Crystal & Symmetry & Method & Cell volume per atom [Å3/atom] & experimental value \\
\hline
Hf$_{3}$Ag$_{2}$In$_{2}$ & C2/m, monoclinic & DFT (r2SCAN) & 20.4 & - \\
Ag$_{4}$O$_{2}$N$_{2}$S & Pna2$_{1}$, orthorhombic & DFT (r2SCAN) & 15.0 & volume = 14.97 Å³/atom (diffraction) \\
SbH$_{4}$PO$_{4}$F$_{6}$ & C2/c, monoclinic & r2SCAN+rVV10 & 11.0 & - \\
NaCr$_{2}$CmO$_{8}$ & I$\bar{4}$m2, tetragonal & DFT (r2SCAN) & 13.8 & - \\
Na2NpTe3 & C2/m & r2SCAN+rVV10 & 31.8 & - \\
La$_{10}$Ga$_{3}$As$_{3}$ & P$\bar{6}$2m, hexagonal & DFT (r2SCAN) & 30.2 & - \\
CsCaAlF$_{6}$ & Imma, orthorhombic & DFT (r2SCAN) & 16.1 & - \\
ScZrTi2N4 & P2/m & DFT (r2SCAN) & 10.6 & - \\
EuAl$_{3}$AmO$_{7}$ & Cmm2, orthorhombic & DFT (r2SCAN) & 13.2 & - \\
In$_{2}$Ga$_{9}$Al & P4/mmm, tetragonal & DFT (r2SCAN) & 19.5 & - \\
La$_{8}$Te & P$\bar{6}$2m, hexagonal & DFT (r2SCAN) & 36.9 & - \\
Sc2VAuN & P4/mmm & DFT (r2SCAN) & 15.5 & - \\
Ba$_{3}$ZnSb$_{2}$O$_{9}$ & P$\bar{3}$m1, trigonal & DFT (r2SCAN) & 13.7 & Ba3ZnSb2O9 (P63/mmc): volume = 14.29 Å³/atom (diffraction) \\
LaNi$_{4}$Pd & Cmmm, orthorhombic & DFT (r2SCAN) & 14.9 & - \\
Ac$_{2}$FeRhO$_{6}$ & P2$_{1}$/c, monoclinic & r2SCAN+U & 12.8 & - \\
Sc2Cu4As5 & I4/mmm & DFT (r2SCAN) & 16.4 & - \\
Na$_{2}$CrSbTe$_{4}$ & P2/m, monoclinic & r2SCAN+rVV10 & 28.6 & - \\
PtAu5 & Cmmm & DFT (r2SCAN) & 17.3 & - \\
cubic Laves phase NaPt$_{2}$ & - & DFT (r2SCAN) & 17.6 & volume = 17.45 Å³/atom (diffraction) \\
Zr$_{3}$TiAs$_{4}$ & P3m1, trigonal & DFT (r2SCAN) & 19.7 & - \\
K$_{2}$PmYS$_{4}$ & P2/m, monoclinic & r2SCAN+rVV10 & 26.3 & - \\
Re$_{3}$Te$_{8}$Cl$_{3}$ & P2$_{1}$2$_{1}$2, orthorhombic & r2SCAN+rVV10 & 29.8 & - \\
Na$_{3}$Rh$_{2}$PuS$_{6}$ & C2/m, monoclinic & DFT (r2SCAN) & 19.2 & - \\
Sc5ZrIn2 & Pbam & DFT (r2SCAN) & 23.1 & - \\